Computed values

Compound, Space group, Case, Functional, Remark, Calculated E_g [eV], experimental value
Al2 O4 Sr1, "C2, no. 5", -, r²SCANh, -, 5.7, Al2 O4 Sr1 (P21): optical gap 6.5 eV (onset of fundamental absorption in VUV spectra)
K4AgAuBr10, P4mm, -, evGW0@PBEsol, -, 1.0, -
P1 S3 Sn1, "R-3, no. 148", "two-dimensional (2D) nanosheet, 3 layers thick", HSEsol, -, 2.1, -
K2CuO2, -, "(110) film, about 11 Å thick (on the ordered crystal's own axes), with Co for the outermost Cu", hybrid DFT (HSE06), doubtful, 1.9, -
AgCrO3F, C2/m, "sheet, 1 layer", HSEsol, -, 3.3, -
(1 1 0)-oriented O6 Ra2 Ta1 Tl1 surface, "Fm-3m, no. 225", t_film = 12.0 Å, hybrid DFT (HSE06), -, 2.0, -
SnTe5, P2/m, -, hybrid DFT (HSE06), -, 0.0, -
HfCoSi3, Cmmm, "(100) surface, 5.7 Å film", hybrid DFT (HSE06), -, 0.0, -
Cu2SiS3, Fdd2, "(010) surface, 11.0 Å film", hybrid DFT (HSE06), -, 2.1, bulk Cu2SiS3 (phase not stated): band gap 2.56 eV
(10-10)-oriented Ag6 Ba1 Sr2 surface, "P6/mmm, no. 191", t_film = 21.4 Å, hybrid DFT (HSE06), -, 0.0, -
PbClBr, Pnma, "(110) surface, 3.9 Å film", hybrid DFT (HSE06), -, 4.2, -
(0 1 0)-oriented Ge1 La3 Pd3 surface, "Imm2, no. 44", t_film = 10.8 Å, r²SCAN+SOC, -, 0.0, -
Ba3SrMg4Ag4, Amm2, -, DFT (LDA), -, 0.0, -
BaS3, Aea2, "(100) surface, 3.4 Å film", r²SCAN+SOC, -, 1.4, "BaS3 (P-421m): band gap 2.51 eV (nanostructure, diffuse reflectance)"
(10-10)-oriented C1 Mo1 W1 surface, "P-3m1, no. 164", t_film = 10.5 Å, v2-sregTM, -, 0.0, -
Co8 Rh1 Ti3, "P2/m, no. 10", -, DFT (r2SCAN), doubtful, 0.0, -
anti-rutile Ti₂N, -, -, BEEF-vdW, -, 0.0, -
(1 0 1)-oriented Li2 O1 surface, "P4₂/mnm, no. 136", t_film = 12.4 Å, hybrid DFT (HSE06), -, 4.1, bulk Li2 O1 (Fm-3m): band gap 8.0 eV (single crystal)
(0 1 0)-oriented Ta2 Ti2 Zn1 surface, "Fmmm, no. 69", t_film = 8.7 Å, SOGGA, -, 0.0, -
TaNbCo6, P4/mmm, -, DFT (r2SCAN), -, 0.0, -
(10-11)-oriented Pd4 Rh1 surface, "R-3m, no. 166", t_film = 4.7 Å, hybrid DFT (HSE06), -, 0.0, -
Ba4 Br1 F1 N2, "C2/m, no. 12", -, B3PW91, -, 2.4, -
Y2ScN3, Immm, -, hybrid DFT (HSE06), -, 1.0, -
SnF3, Fm-3m, -, HSEsol, -, 4.3, -
Al1 Pt8, -, "(100) slab, film thickness ~8 Å, {110}-oriented with respect to the parent cubic axes, Cu in place of the outermost Pt", hybrid DFT (HSE06), -, 0.0, -
chalcopyrite LiAlTe₂, -, -, HSE06@PBE, -, 3.0, -
Au3 K1 Li2 P2, "R-3m, no. 166", -, SCAN0, doubtful, 1.0, -
(11-20)-oriented Ge1 Pd1 Ti1 surface, "P-6m2, no. 187", t_film = 6.4 Å, DFT (LDA), -, 0.0, -
(11-20)-oriented F6 Mg1 Pb1 surface, "R-3, no. 148", t_film = 5.3 Å, hybrid DFT (HSE06), -, 4.4, -
(0 1 0)-oriented O6 Sn1 Ta2 surface, "C2/m, no. 12", t_film = 7.7 Å, HISS, -, 4.1, -
Rb4PtAs2, R-3m, "(11-20) surface, 11.6 Å film", DFT (r2SCAN), -, 0.0, -
Ag1 Cu2 Sc3 Se6, "P-31m, no. 162", -, DFT-PBEsol, doubtful: the gap is so narrow that the bands may be crossed or inverted, 0.1, -